Simulation summary

Experimentally, unstrained RbAu (Pm-3m) has a volume of 34.41 Å³/atom (293 K, diffraction). With GGA-PBE, we obtain for RbAu (space group Pm-3m) (+2.25% biaxial strain in the (001) plane) a volume of 38.1 Å³/atom.

Calculations on La₂RuCuSb₄ (space group P-4m2) with PET-OMat-S (machine-learned potential) yield a volume of 25.4 Å³/atom.

Calculations on ZrCuPb₂ (space group P4/nmm) with GGA-PBEsol yield a volume of 21.1 Å³/atom.

In experiments on unstrained InN (P63mc), the volume is 15.39 Å³/atom (diffraction). With GFN1-xTB (tight binding), we obtain for InN (space group F-43m) (-3% biaxial strain in the (001) plane) a volume of 16.9 Å³/atom.

With GGA-PBE, we obtain for SrHfS₃ (space group P3m1) a volume of 23.8 Å³/atom.

Calculations on AlZrCN (space group P4/mmm) (+0.75% biaxial strain in the (001) plane) with GGA-PBE yield a volume of 11.4 Å³/atom.

With Tersoff (force field), we obtain for SiGe (space group C2/c) (at 2 GPa) a volume of 20.8 Å³/atom.

Calculations on RuCo₃Si₄ (space group R3) with MACE-MPA-0 (machine-learned potential) yield a volume of 11.4 Å³/atom.

Experimentally, unstrained KF (Fm-3m) has a volume of 19.11 Å³/atom (diffraction). Calculations on rock-salt KF (+0.8% biaxial strain in the (001) plane) with r²SCAN yield a volume of 19.0 Å³/atom.

Calculations on Mg₄SnGeSi₂N₈ (space group P1) with GGA-PBEsol yield a volume of 11.7 Å³/atom.

When GaF3 (R-3c) is measured, the volume is 11.77 Å³/atom (293 K, diffraction). With GGA-PBEsol, we obtain for α-GaF₃ a volume of 11.7 Å³/atom.

With PET-OMAD-S (machine-learned potential), we obtain for RuPt₂Ni (space group P4/mmm) (-3.6% uniaxial strain along [110]) a volume of 13.3 Å³/atom.

Calculations on Cu2Br3I (space group P-6m2) with SevenNet-0 (machine-learned potential) yield a volume of 28.7 Å³/atom.

Calculations on Cu₂InScO₄ (space group P-3m1) with GGA-PBE yield a volume of 13.7 Å³/atom.

In the lab, unstrained InP (F-43m) shows a volume of 25.41 Å³/atom (diffraction). With r2SCAN+D3(BJ), we obtain for InP (-1% uniaxial strain along [110]) a volume of 25.2 Å³/atom.

With PET-OMat-S (machine-learned potential), we obtain for W₇Mo (space group P-4m2) a volume of 16.4 Å³/atom.